Computed values

| compound | symmetry | case | theory | remark | result | observed |
|---|---|---|---|---|---|---|
| TaNb<sub>2</sub>P<sub>3</sub> | Cm | neutral missing Nb atom (site 2 of 4), 36-site supercell | GGA-PBEsol | - | average outward relaxation of the first-neighbor shell around the defect -0.053 Å; max. displacement of host atoms 0.088 Å | - |
| In<sub>3</sub>Ga<sub>3</sub>P<sub>2</sub>As<sub>4</sub> | P2 | Si-on-P substitution, on 1 of 4 sublattice sites | GGA-PBE | - | a-axis length 5.870 Å; unit cell dimension b 5.939 Å; length of lattice vector c 9.292 Å; average of the 4 shortest interatomic distances from the doping site 2.508 Å; change in cell volume per atom 0.434 % | - |
| Sr2CN2Cl2 | C2/m | (010) surface, 8.5 Å film | r2SCAN+D4 | doubtful: it includes the strain energy of another functional's geometry | specific surface energy 0.5 J m⁻² | - |
| Ga2AlN3 | P63mc | neutral Al vacancy, 48-atom cell | GGA-PBE | doubtful | total magnetic moment per cell 2.995 μB | - |
| In<sub>2</sub>GaP<sub>2</sub>As | Imm2 | - | HSE06@PBE | - | calculated minimum direct band gap 1.273 eV | - |
| zinc-blende cadmium sulfide | F-43m | - | PBEsol+D3(BJ) | - | average volume per atom 24 Å³/atom | volume = 24.81 Å³/atom (diffraction) |
| wurtzite zinc telluride | P6<sub>3</sub>mc | neutral interstitial H atom, 36-site supercell | GGA-PBEsol | - | calculated largest eigenvalue gap in the neighborhood of the Fermi level 1.328 eV; calculated ε(lowest unoccupied) − ε(highest occupied) 0.000 eV | ZnTe (P63mc): band gap = 2.3 eV (nanostructure, micro-photoluminescence of single nanowires at room temperature) |
| bulk Janus 2H-MoSSe | - | Br-on-S substitution, on 1 of 8 sublattice sites | LDA | doubtful | total magnetic moment per cell 0.000 μB; maximum local spin moment 0.000 μB | - |
| PtNiZn<sub>2</sub> | Pmmm | - | optB88-vdW | - | calculated band-gap energy 0.0 eV | - |
| MgZnO<sub>2</sub> | R-3m | (11-20) face, 7.6-Å-thick slab | GGA-PBE | - | specific surface energy 1.7 J m⁻² | - |
| HfTiN<sub>2</sub> | Pmmn | - | r²SCAN | - | density of states within about 0.2 eV of the Fermi energy 0.350 states/eV per atom | - |
| HfTiSi<sub>2</sub> | Pmn2<sub>1</sub> | (100) face, 7.4-Å-thick slab | optB88-vdW | - | calculated band-gap energy 0.0 eV | - |
| Zn<sub>2</sub>STe | P3m1 | (11-20) face, 4.0-Å-thick slab | revPBE | - | electron affinity χ 2.6 eV | - |
| BiSb<sub>3</sub>Te<sub>4</sub>Se<sub>2</sub> | - | free-standing 2D crystal | GGA-PBE | doubtful | valence band maximum below the vacuum level 5.1 eV | - |
| tin (Sn) | Cmce | (001) face, 9.7-Å-thick slab | r²SCAN | - | work function 4.1 eV | Sn (γ): work function = 4.38 eV (outgassed surface, photoelectric threshold) |
| lanthanum tantalate (LaTaO<sub>4</sub>) | C2/c | (010) face, 11.4-Å-thick slab | r²SCAN | - | electron affinity χ 2.6 eV | - |